Simulation summary

[rev-vdW-DF2] V2Se5 [P21/m]: volume = 22.6 Å³/atom
[SOGGA11] HfTa2Zn3 [P4/mmm]: volume = 17.5 Å³/atom
[r2SCAN meta-GGA] KPbTa2O6 [Fm-3m]: volume = 13.0 Å³/atom
[WC] Ga2AlAs2Bi [P3m1]: volume = 25.7 Å³/atom
[SCAN] ScBiO4 [Cmmm], +1% biaxial strain in the (010) plane: volume = 13.1 Å³/atom
[r2SCAN meta-GGA] Ca2Pt2Pd2P3 [I-4m2]: volume = 17.9 Å³/atom
[DFT (PBEsol)] Co5Fe2 [C2/m]: volume = 10.6 Å³/atom
[DFT (PBEsol)] BeZn5S4Te2 [R3]: volume = 20.9 Å³/atom
[r²SCAN+rVV10] RuSn8 [P-62m]: volume = 25.1 Å³/atom
[SOGGA] Ag2CuSn2 [C2/m]: volume = 18.6 Å³/atom
[r2SCAN meta-GGA] Sc3Se2S2 [C2/m], under uniaxial strain of +2% in the [010] direction: volume = 22.5 Å³/atom
[DFT (PBEsol)] Nb6MnMg [Pm-3]: volume = 16.7 Å³/atom
[r²SCAN+D3(BJ)] C3H7NO2 [P-1], under 1 GPa: volume = 8.1 Å³/atom; vs lab value: C3H7NO2 (P-1) at ambient pressure: volume = 9.91 Å³/atom (diffraction)
[DFT (PBEsol)] Sc2PdAuGa4 [Amm2]: volume = 16.8 Å³/atom
[DFT (PBEsol)] IrAlO4 [Pmmm], Pmmm site ordering, fraction of unlike pairs = 50%: volume = 9.8 Å³/atom
[DFT (PBEsol)] Ir7Ga3 [C2/m]: volume = 14.2 Å³/atom
[HSE03] Pt4Au2Se3S3 [P3m1]: volume = 19.4 Å³/atom
[r²SCAN+D4] C9H8BrNO2 [P-1], under 4 GPa: volume = 8.6 Å³/atom; vs lab value: C9H8BrNO2 (P-1) at ambient pressure: volume = 11.08 Å³/atom (296 K, diffraction)
[HSE06 hybrid DFT] FePdAl2 [P4/mmm]: volume = 12.6 Å³/atom
[DFT (PBEsol)] Ca4AgSnN2 [Amm2], under uniaxial strain of +2.4% in the [001] direction: volume = 20.9 Å³/atom
[r2SCAN meta-GGA] Pb4BiSbBr2 [P-1]: volume = 34.2 Å³/atom
[vdW-DF] 6H-ZnS [P63mc], +2% biaxial strain in the (10-10) plane: volume = 22.2 Å³/atom; vs lab value: unstrained ZnS (4-layer polytype, P63mc): volume = 19.81 Å³/atom (diffraction)
[SevenNet-0+D3(BJ) (machine-learned potential)] dimorphite (As4S3) [Pnma], +0.5% biaxial strain in the (001) plane (remark: doubtful: it relaxed to a cell whose proportions differ from the given one's by over 8%): volume = 24.3 Å³/atom; vs lab value: unstrained As4S3 (Pnma): volume = 26.28 Å³/atom (diffraction)
[PET-MAD-S 1.6 (machine-learned potential)] InAlO3 [R3c]: volume = 10.2 Å³/atom